Computed values

formula; space group; system; method; remark; highest-frequency Γ mode without LO–TO splitting [cm⁻¹]; measured
NbSe2; -; 2D form, biaxially strained in plane by -1.2%; r2SCAN meta-GGA; without LO-TO splitting; 302; -
Be2TeS; P-4m2; -; DFT (PBE); without LO-TO splitting; 568; -
Bi5Sb3; R3m; -; PET-OMAD-S (machine-learned potential); without LO-TO splitting; 116; -
Na4B2O5; C2/c; -; DFT (PBE); without LO-TO splitting; 1331; -
PtS2; P-3m1; -; r2SCAN+D3(BJ)-ATM; "doubtful: it relaxed to a cell whose proportions differ from the given one's by over 8%; without LO-TO splitting"; 344; PtS2 (P-3m1): highest zone-centre phonon 343 cm⁻¹ (film, Raman)
Sn3SeTe2; P-3m1; (0001) biaxial strain, ε∥ = -2.25%, ε⊥ = 0; DFT (PBEsol); without LO-TO splitting; 152; -
1T-SnSe2; P-3m1; +1.5% uniaxial strain along [1-100]; DFT-LDA; without LO-TO splitting; 241; -
Ti2NaCP; P4mm; -; DFT (PBEsol); without LO-TO splitting; 602; -
GaCuS2; P4/mmm; uniaxial strain ∥ [001]: -2.4%, transverse dimensions constant; PBE+D3(BJ); without LO-TO splitting; 375; unstrained GaCuS2 (chalcopyrite, I-42d): highest zone-centre phonon 372 cm⁻¹ (Raman spectroscopy)
Al3PAs2; P3m1; -; PET-OMAD-S (machine-learned potential); without LO-TO splitting; 445; -
CuPt; P4/mmm; under an applied pressure of 6 GPa; MEAM (force field); without LO-TO splitting; 207; -
YMo4N5; P4/mmm; -; PET-OMAD-S (machine-learned potential); without LO-TO splitting; 773; -
Hg2STe; P-4m2; on the lattice of Cd2STe; PBE+D3; without LO-TO splitting; 216; -
Cd4SeTe3; P3m1; -; bond-order (force field); without LO-TO splitting; 209; -
Al4ZnMgO8; F-43m; -; MACE-MPA-0+D3(BJ) (machine-learned potential); without LO-TO splitting; 746; -
KCdSb; P4/nmm; -1.5% uniaxial strain along [110]; DFT (PBEsol); without LO-TO splitting; 145; -
AuAsSn2O6; Pmm2; -; MACE-MPA-0 (machine-learned potential); without LO-TO splitting; 700; -
Cs2LiSbI6; P4/mmm; -; PET-OMat-S (machine-learned potential); without LO-TO splitting; 154; -
fluorite-type CuAl2; -; under biaxial strain of -1.5% in the (001) plane; DFT (PBE); without LO-TO splitting; 295; -
MoWNb2Se8; Imm2; -; GFN1-xTB (tight binding); without LO-TO splitting; 292; -
In2SeS; -; 2D form, biaxially strained in plane by +2%; DFT (PBE); without LO-TO splitting; 249; -
rock-salt HfC; -; -; DFT (PBE); without LO-TO splitting; 427; -
Mn2SmSi2; I4/mmm; -; MACE-MPA-0 (machine-learned potential); without LO-TO splitting; 341; -
zinc-blende ZnTe; -; -; DFT-LDA; without LO-TO splitting; 193; highest zone-centre phonon 177 cm⁻¹ (zinc blende, single crystal, 300 K, off-resonance Raman)
Nb3TaC4; P-6m2; -; MACE-MPA-0 (machine-learned potential); without LO-TO splitting; 511; -
SnZrO4; Cmmm; -; DFT (PBEsol); without LO-TO splitting; 746; -
HgCdTe2; P3m1; -; DFT (PBE); without LO-TO splitting; 144; -
Pb2SnTiO6; Amm2; -; MACE-MPA-0 (machine-learned potential); without LO-TO splitting; 736; -
Pt2Hf2S7Se; Cm; -; PET-OMat-S (machine-learned potential); without LO-TO splitting; 354; -
YNiBi; F-43m; on the lattice of YPtBi; DFT (PBEsol); without LO-TO splitting; 145; -
HgZnTe2; P3m1; -; Stillinger-Weber (force field); without LO-TO splitting; 266; -
AgBiO2; R-3m; +1.5% biaxial strain in the (0001) plane; r2SCAN meta-GGA; without LO-TO splitting; 547; -